| compound | symmetry | system | functional | remark | result | experiment |
|---|---|---|---|---|---|---|
| dibarium stannate | I4/mmm | - | PBE | - | total (electronic + ionic) dielectric constant 19.9 | - |
| 24R-carborundum | R3m | +2.4% [1-100] uniaxial strain, lateral dimensions fixed | Tersoff (force field) | - | energy relative to the unstrained structure 8.811 meV per atom; σ_uniaxial (tensile > 0) 11.19 GPa | - |
| La4MnO7 | P6_3mc | - | r²SCAN | - | magnetization M 0.00 μB per atom | - |
| willemite-II trisilicon tetranitride | - | +3% strain applied along the [001] axis | PBE | - | density 3.381 g/cm^3; mean NN distance 1.758 angstrom; shortest Si nearest-neighbour distance 1.757 angstrom; maximum first-shell Si–neighbour separation r_max 1.764 angstrom; average lateral strain -1.029 % | unstrained Si3N4 (phase not stated): density 3.18 g/cm³ (ceramic, >99% pure) |
| silicon(IV) oxide | Pnma | under 8 GPa | PBE+D3(BJ) | - | mean atomic volume 9.6 Å3/atom | SiO2 (P3221) at ambient pressure: volume 12.56 Å³/atom (diffraction) |
| TiWTe8 | P422 | - | PBEsol | - | ΔHf -0.22 eV atom⁻¹ | - |
| Zn2HfSnO6 | R3 | - | SevenNet-l3i5 (machine-learned potential) | - | polycrystalline shear modulus in the Voigt-Reuss-Hill approximation 69.80 GPa; E_Hill 183.2 GPa; elastic stiffness coefficient c11 281.9 GPa; elastic stiffness coefficient c12 132.7 GPa; elastic stiffness coefficient c13 107.8 GPa; elastic stiffness coefficient c33 220.8 GPa | - |
| SiGe | Pmm2 | (001) biaxial strain, ε = +1.6% | GFN1-xTB (tight binding) | without LO-TO splitting | ω_max(Γ) 389 1/cm | Si0.5Ge0.5 (diamond-type random alloy, Fd-3m): highest zone-centre phonon 490 cm⁻¹ (film, 300 K, Raman scattering) |
| Mg2PdZn | P4/mmm | - | PET-OMat-S (machine-learned potential) | - | min. optical phonon freq. at Γ (imag. as negative) 97.59 1/cm | - |
| Heusler Rh2CuSn | - | - | AM05 | - | mean atomic volume 14.3 Å3/atom | volume 14.51 Å³/atom (diffraction) |
| CoCu2 | P-3m1 | - | EAM (force field) | - | mean atomic volume 11.6 Å3/atom | - |
| NbTi3C4 | R-3m | - | MACE-MPA-0 (machine-learned potential) | - | min. optical phonon freq. at Γ (imag. as negative) 146.6 1/cm | - |
| Fe2CoPt | Cmmm | cell parameters taken from Fe2CoNi | PBEsol | - | theoretical electronic band gap 0.00 eV | - |
| 2H-CuGaO2 | P63/mmc | -1.5% biaxial strain in the (0001) plane, other dimensions held | PBE | - | min. optical phonon freq. at Γ (imag. as negative) 50.83 1/cm | - |
| LaYAl2O6 | Imm2 | - | r²SCAN | - | theoretical electronic band gap 4.73 eV | - |
| Cd3HgTe4 | P3m1 | - | PBEsol | - | theoretical electronic band gap 0.17 eV | Cd0.75Hg0.25Te (alloy, F-43m): optical gap 1.15 eV (film, electrodeposited as x = 0.72, annealed at 300 C with Hg loss, optical absorption) |